{"compound": "GeSiC2", "space_group": "R3m, rhombohedral", "system": "[1-100], [0001] shear strain component = +1.2%", "method": "r2SCAN", "energy relative to the unstrained cell [meV/atom]": 0.626, "shear stress [GPa]": 1.438}
{"compound": "K2FeGeTe4", "space_group": "I-42m", "method": "PBEsol+SOC", "remark": "doubtful: the gap is so narrow that the bands may be crossed or inverted", "calculated band gap [eV]": 0.10}
{"compound": "Ga2SrO4", "space_group": "C2, monoclinic", "method": "MACE-MPA-0 (machine-learned potential)", "volume [Å³ per atom]": 15.3, "expt.": "Ga2SrO4 (P21/c): volume 14.42 Å³/atom (diffraction)"}
{"compound": "Sn2PbHgTe4", "space_group": "P2/m, monoclinic", "method": "PBEsol", "energy of formation [eV per atom]": -0.24}
{"compound": "AlNiCo2NbTi", "space_group": "C2/m, monoclinic", "method": "HSE06", "density of states within about 0.4 eV of the Fermi level [states/eV per atom]": 0.491, "highest zone-centre vibration of the computed cell [cm⁻¹]": 401.8}
{"compound": "rhombohedral Sb", "space_group": "R-3m", "system": "-0.5% biaxial strain in the (11-20) plane", "method": "HSE12", "volume [Å³ per atom]": 31.0, "expt.": "unstrained Sb (R-3m): volume 30.21 Å³/atom (299 K, diffraction)"}
{"compound": "CuSi2P3", "space_group": "Imm2, orthorhombic", "system": "-1% (100) biaxial strain", "method": "PBEsol", "remark": "without LO-TO splitting", "top optical phonon [cm⁻¹]": 527}
{"compound": "CdAg2GeS4", "space_group": "I-42m, tetragonal", "system": "uniaxial strain ∥ [100]: +1%", "method": "PBEsol+D3(BJ)", "energy relative to the unstrained cell [meV/atom]": 0.143, "uniaxial stress, positive in tension [GPa]": 0.204}
{"compound": "Ag8SF6", "space_group": "R-3, rhombohedral", "system": "+1% (10-10) biaxial strain", "method": "r2SCAN+rVV10", "volume [Å³ per atom]": 15.6}
{"compound": "ZnMgO2", "space_group": "P4/nmm, tetragonal", "system": "uniaxial strain ∥ [100]: +1.5%", "method": "PET-OMAD-S (machine-learned potential)", "energy relative to the unstrained cell [meV/atom]": 1.677, "uniaxial stress, positive in tension [GPa]": 3.660}
{"compound": "Hf2NbZn", "space_group": "P4/mmm", "method": "PBEsol", "remark": "without LO-TO splitting", "top optical phonon [cm⁻¹]": 188}
{"compound": "MoNb2O8", "space_group": "P1, triclinic", "system": "+2.4% (001) biaxial strain", "method": "r2SCAN", "longest distance from O to its first shell of neighbours [Å]": 2.139, "strain normal to the (001) plane [%]": -1.640}
{"compound": "KRbZrClI3Br2", "space_group": "P1", "method": "r2SCAN+rVV10", "calculated band gap [eV]": 2.37}
{"compound": "AgBa2LiP2", "space_group": "P-6m2, hexagonal", "method": "LDA", "calculated smallest direct gap [eV]": 0.621}
{"compound": "wurtzite CdO", "space_group": "P63mc", "method": "vdW-DF", "volume [Å³ per atom]": 17.7, "expt.": "CdO (Fm-3m): volume 12.94 Å³/atom (diffraction)"}
{"compound": "CSi2", "space_group": "P2/m, monoclinic", "method": "r2SCAN", "density [g/cm³]": 2.924, "mean distance to the nearest neighbour [Å]": 1.880, "lattice constant a [Å]": 5.689, "lattice constant b [Å]": 3.143, "lattice constant c [Å]": 8.684, "β of the conventional cell [°]": 94.07}